Computed values

Task: estimate the PW91 result for In2CeAs2 (space group #164) (on the lattice of Li2CeAs2).
Answer: computed band gap Eg 0.00 eV

Q: What does DFT (r2SCAN) give for Ta2Nb3N5 (space group #187) (-0.75% biaxial strain in the (0001) plane)?
A: The computed band gap Eg is 0.00 eV.

Q: What does DFT-PBEsol give for ZnS (space group #186) (started as P63mc (form 1))?
A: The computed band gap Eg is 2.09 eV.
Experiment gives ZnS (sphalerite, F-43m) a band gap of 3.6 eV.

Task: estimate the GW (G0W0 from PBE) result for Al4Se3S (space group #156) (+3% biaxial strain in the (0001) plane).
Answer: computed band gap Eg 1.93 eV

Q: What does BLYP give for Ta2GeSi3 (space group #38)?
A: The computed band gap Eg is 0.00 eV.
In experiments on TaGe0.5Si1.5 (alloy), the band gap is 0 eV (metallic, no gap).

Q: What does DFT-PBE give for ScRuB (space group P-62m)?
A: The computed band gap Eg is 0.00 eV.

Task: estimate the GW (G0W0 from PBEsol) result for zincblende SiGe.
Answer: computed band gap Eg 0.99 eV
Experimentally, Si0.5Ge0.5 (alloy, amorphous) has an optical gap of 1.43 eV (film, hydrogenated a-Si,Ge:H, about 50 at.% Ge, magnetron sputtered, Tauc plot).

Task: estimate the PBEsol0 result for CsGeClI2 (space group Pmmm).
Answer: computed band gap Eg 3.18 eV

Q: What does DFT-PBE give for GeSi5C2 (space group #25) (+1% biaxial strain in the (001) plane)?
A: The computed band gap Eg is 0.00 eV.

Q: What does GW (G0W0 from PBE) give for MoSSe (space group #187)?
A: The computed band gap Eg is 1.04 eV.
In the lab, MoSSe (P3m1) shows an optical gap of 1.78 eV (film, 1 layer, 0 K, photoluminescence of the neutral exciton).

Q: What does DFT (r2SCAN) give for Y6GaAlN8 (space group #12)?
A: The computed band gap Eg is 0.93 eV.

Q: What does DFT-PBEsol give for InGa2PAs2 (space group Imm2)?
A: The computed band gap Eg is 0.44 eV.

Q: What does GW (G0W0 from PBE) give for LaCuOSe (space group P4/nmm) (-0.8% biaxial strain in the (001) plane)?
A: The computed band gap Eg is 2.52 eV.
Measurements on unstrained LaCuOSe (P4/nmm) find a band gap of 2.82 eV.

Q: What does PBEsol0 give for Pb2SeTe (space group #166) (-1% biaxial strain in the (0001) plane)?
A: The computed band gap Eg is 1.36 eV.
In experiments on unstrained PbSe0.5Te0.5 (alloy, Fm-3m), the band gap is 0.3 eV (300 K, optical gap).

Q: What does HSE06@PBE give for HInO2 (space group #58) (on the lattice of HGaO2)?
A: The computed band gap Eg is 5.24 eV.
Experimentally, unstrained HInO2 (phase not stated) has a band gap of 3.7 eV.

Task: estimate the PBE0@PBE result for Zr2N2O (space group #11) (-1.5% biaxial strain in the (001) plane).
Answer: computed band gap Eg 2.83 eV

Q: What does WC give for PbSb2O6-type CaSb2O6 (space group #162) (+2.25% uniaxial strain along [1-100])?
A: The computed band gap Eg is 2.71 eV.
Measurements on unstrained CaSb2O6 (layered structure, P-31m) find a band gap of 3.6 eV.

Q: What does DFT-PBE give for Pt2Cu3Al5 (space group P4/mmm)?
A: The computed band gap Eg is 0.00 eV.

Task: estimate the DFT-PBEsol result for AgCu2Al (space group #156) (on the lattice of AgCu2Sn).
Answer: computed band gap Eg 0.00 eV

Q: What does HSE06@PBE give for HfSiC2 (space group #186) (P3m1 order with 50% unlike pairs)?
A: The computed band gap Eg is 1.87 eV.

Task: estimate the LAK result for InAl5As2Sb4 (space group P3m1) (on the lattice of InGa5As2Sb4).
Answer: computed band gap Eg 1.01 eV

Q: What does DFT-PBEsol give for NiSbTe4 (space group #10) (+1.6% biaxial strain in the (010) plane)?
A: The computed band gap Eg is 0.00 eV.

Task: estimate the DFT-PBE result for CsRbTeI6 (space group #216) (+4.5% uniaxial strain along [001]).
Answer: computed band gap Eg 1.25 eV

Q: What does DFT-PBE give for RuNi2Si6 (space group #139) (at 4.5 GPa)?
A: The computed band gap Eg is 0.00 eV.

Task: estimate the r²SCAN+rVV10 result for RuIr3Si8 (space group C2/m) (on the lattice of RuCo3Si8).
Answer: computed band gap Eg 0.00 eV

Task: estimate the DFT (LDA) result for NbMoRuCo (space group #47) (-1% biaxial strain in the (100) plane).
Answer: computed band gap Eg 0.00 eV

Task: estimate the HSE06@PBE result for SiC (space group #44).
Answer: computed band gap Eg 1.16 eV
In experiments on SiC (4H, P63mc), the band gap is 3.2 eV (298 K).

Q: What does HSE06@PBE give for LiSbHf2O6 (space group #121)?
A: The computed band gap Eg is 2.76 eV.

Task: estimate the WC result for CaGa5 (space group #216) (at 1 GPa).
Answer: computed band gap Eg 0.00 eV

Q: What does hybrid DFT (HSE06) give for HfTiO4 (space group #119) (+2% uniaxial strain along [001], other dimensions held)?
A: The computed band gap Eg is 3.76 eV.
When HfTiO4 (orthorhombic, Pbcn) is measured, the optical gap is 3.42 eV (film, annealed, indirect allowed transition, XPS Hf:Ti 0.38:0.62, optical absorption).

Task: estimate the PBEsol0 result for Ga2AsSb (space group #156) (remark: doubtful: the run may have ended in a false, metastable or unconverged electronic or spin state).
Answer: computed band gap Eg 0.00 eV
In the lab, GaAs0.5Sb0.5 (alloy, F-43m) shows a band gap of 0.81 eV.

Q: What does hybrid DFT (HSE06) give for K4HgCS (space group #160) (-1% biaxial strain in the (0001) plane)?
A: The computed band gap Eg is 0.86 eV.